Simulation summary

copper zinc tin sulphide (space group I-4, tetragonal), uniaxially strained by -2% along [001]; PET-OMat-S (machine-learned potential); mean atomic volume 20.3 Å3/atom; vs measured: unstrained Cu2ZnSnS4 (I-4): volume 20.02 Å³/atom (293 K, diffraction)
HfZr4CN4 (space group R-3m, rhombohedral); DFT (LDA); mean atomic volume 11.7 Å3/atom
WMo2CrN4 (space group P-3m1, trigonal); MACE-MPA-0 (machine-learned potential); mean atomic volume 9.7 Å3/atom
Sc2Ti2O7 (space group C2/m, monoclinic), -0.75% (010) biaxial strain; rigid-ion Morse (force field); mean atomic volume 13.1 Å3/atom
ordered Si0.625Ge0.375 (space group P-43m, cubic), external pressure of 2 GPa; DFT (r2SCAN); mean atomic volume 20.6 Å3/atom
elemental manganese (space group Im-3m, cubic); DFT-PBE (remark: not the ground state); mean atomic volume 10.9 Å3/atom; vs measured: Mn (I-43m): volume 12.21 Å³/atom (298 K, diffraction)
ScAlO3 (space group R3), R3 order with 62% unlike pairs; DFT-PBEsol; mean atomic volume 10.0 Å3/atom; vs measured: ScAlO3 (Pnma): volume 9.30 Å³/atom (293 K, diffraction)
CsCl-type AgZn; DFT-PBEsol; mean atomic volume 15.1 Å3/atom; vs measured: volume 15.72 Å³/atom (diffraction)
caesium hexafluoromanganate(IV) (space group Fm-3m, cubic); DFT-PBEsol; mean atomic volume 19.4 Å3/atom
NiNbMo2 (space group Fm-3m); DFT-PBE; mean atomic volume 15.2 Å3/atom
PbFe2SnO6 (space group R3, rhombohedral), uniaxially strained by -1.6% along [0001]; DFT-PBEsol; mean atomic volume 11.7 Å3/atom
Cu3HgC (space group Pm-3m); MACE-MPA-0 (machine-learned potential); mean atomic volume 12.8 Å3/atom